Computed values

PET-OMat-S (machine-learned potential) run on cobalt distannide (I4/mcm, tetragonal) (remark: without LO-TO splitting) finished: maximum zone-center phonon frequency (no LO-TO splitting) = 214 cm-1
PET-OMAD-S (machine-learned potential) run on ScRhCuSi (F-43m, cubic) finished: minimum optical phonon frequency ω_min at the Γ point (imaginary modes negative) = 101.2 cm-1
HSE06 run on LaGeN2F (Cmcm, orthorhombic), -2.4% [100] uniaxial strain (remark: without LO-TO splitting) finished: maximum zone-center phonon frequency (no LO-TO splitting) = 996 cm-1
SOGGA run on zinc-blende ZnSe (F-43m), +3% uniaxial strain along [001] finished: volume = 22.3 Å³ per atom; vs measured: unstrained ZnSe (F-43m): volume 22.76 Å³/atom (diffraction)
PET-OMat-S (machine-learned potential) run on Li2MgSnSe2Te2 (C2, monoclinic) finished: Voigt–Reuss–Hill shear modulus = 12.43 GPa, VRH-averaged elastic modulus E = 32.47 GPa, Poisson's ratio (Voigt–Reuss–Hill average) = 0.306, longitudinal sound speed in the polycrystalline material = 3.333 km s⁻¹, shear sound speed (polycrystalline) = 1.761 km s⁻¹, Debye temperature from elastic constants = 189.6 K
PBEsol run on AgCdI3 (C2/m, monoclinic) finished: Debye temperature from elastic constants = 101.4 K
AM05 run on La3SnO (Pm-3m, cubic), biaxially strained by +1.6% in the (001) plane, cell otherwise fixed finished: density of states within about 0.2 eV of the Fermi energy = 1.002 states/eV per atom, strain energy = 6.634 meV atom⁻¹, mean in-plane stress σ_∥ (positive = tensile) = 2.678 GPa
PET-OMAD-S (machine-learned potential) run on tetragonal silver gallium sulfide finished: Tr(κ_L)/3 at 300 K = 1.741 W/(m·K), phonon thermal conductivity perpendicular to the c-axis at 300 K = 1.740 W/(m·K), lattice thermal conductivity in the c direction at 300 K = 1.741 W/(m·K), Tr(κ_L)/3 at 300 K with zero isotopic mass variance = 1.748 W/(m·K); vs measured: thermal conductivity 0.015 W/(cm K) (chalcopyrite), thermal conductivity 1.5 W/(m K) (in the basal plane, 293 K), thermal conductivity 1.4 W/(m K) (along c, 300 K)